{"compound": "Os2O5", "space_group": "C2/c", "system": "189Os Mössbauer spectrum", "method": "r2SCAN", "isomer shift δ at the Os site referred to the iridium-189 source [mm/s]": 0.06}
{"compound": "Al2FeRh4Sc", "space_group": "P4/mmm", "method": "r2SCAN", "avg. Bader charge (Sc) [e]": 1.58, "avg. Bader charge (Fe) [e]": 0.72, "avg. Bader charge (Rh) [e]": -1.48, "avg. Bader charge (Al) [e]": 1.81}
{"compound": "Li3Rh2Zn", "space_group": "Fddd", "method": "r2SCAN", "Rh 4d partial density of states at the Fermi level per eV per Rh atom": 0.75, "Zn 3d partial density of states at the Fermi level per eV per Zn atom": 0.013}
{"compound": "CClNPbS", "space_group": "Pnma", "method": "r2SCAN", "electron mass parallel to the b-axis [mₑ]": 1.2, "c-axis electron effective mass [mₑ]": 2.0, "electron mass parallel to the a-axis [mₑ]": 2.6}
{"compound": "AgZr3", "space_group": "Pm-3n", "method": "r2SCAN", "zz component of the Zr electric-field-gradient tensor in its principal axis system [×10²¹ V/m²]": 12.1, "ηQ(Zr)": 0.00, "Zr NQCC (absolute value) [MHz]": 51.4, "frequency of the uppermost Zr NQR line [MHz]": 15.4, "zz component of the Ag electric-field-gradient tensor in its principal axis system [×10²¹ V/m²]": 0.00}
{"compound": "BaCsO3Pd", "space_group": "C2/m", "method": "r2SCAN", "E_f [eV per atom]": -1.59}
{"compound": "NiPdSnZr", "space_group": "F-43m", "method": "r2SCAN", "density of states at the Fermi level [per eV per atom]": 0.46}
{"compound": "AlGa3Ta2", "space_group": "C2/m", "method": "r2SCAN", "Ta 5d partial density of states at the Fermi level per eV per Ta atom": 0.47, "Ga 4s partial density of states at the Fermi level per eV per Ga atom": 0.029, "Ga 4p partial density of states at the Fermi level per eV per Ga atom": 0.17, "Al 3p partial density of states at the Fermi level per eV per Al atom": 0.10}
{"compound": "Ba2La2ZnW2O12", "space_group": "R-3", "method": "r2SCAN", "theoretical direct gap Eg^dir [eV]": 3.66, "theoretical band-gap energy (incl. SOC) [eV]": 3.59, "experiment": "band gap 3.75 eV (powder, diffuse reflectance)"}
{"compound": "Br6Mn2RbTl", "space_group": "C2/c", "method": "r2SCAN+U+rVV10", "zz component of the Rb electric-field-gradient tensor in its principal axis system [×10²¹ V/m²]": 3.09, "ηQ(Rb)": 0.13, "Rb NQCC (absolute value) [MHz]": 9.98, "frequency of the uppermost Rb NQR line [MHz]": 5.00, "zz component of the Tl electric-field-gradient tensor in its principal axis system [×10²¹ V/m²]": -7.92, "ηQ(Tl)": 0.69}
{"compound": "Al20LaTi2", "space_group": "Fd-3m", "method": "r2SCAN", "K0 [GPa]": 93}
{"compound": "HfO7Si2V", "space_group": "C2", "method": "r2SCAN+U", "NN Si–O separation [Å]": 1.60, "NN Hf–O separation [Å]": 2.07, "NN V–O separation [Å]": 2.12}
{"compound": "Ni3PtSe6Tl2", "space_group": "P-3m1", "method": "r2SCAN", "mean atomic volume [Å3/atom]": 22.5}
{"compound": "Zr2AgAl2", "space_group": "P4/mbm", "method": "r2SCAN", "zz component of the Al electric-field-gradient tensor in its principal axis system [×10²¹ V/m²]": -1.80, "ηQ(Al)": 0.33, "Al NQCC (absolute value) [MHz]": 6.38, "frequency of the uppermost Al NQR line [MHz]": 1.87}
{"compound": "LaTiVO6", "space_group": "P3", "method": "r2SCAN", "mh (∥ ab) [mₑ]": 2.3, "c-axis hole effective mass [mₑ]": 2.5}
{"compound": "F6K2NaSb", "space_group": "P2_1/c", "method": "r2SCAN", "avg. Bader charge (K) [e]": 0.90, "avg. Bader charge (Na) [e]": 0.90, "avg. Bader charge (Sb) [e]": 2.23, "avg. Bader charge (F) [e]": -0.82}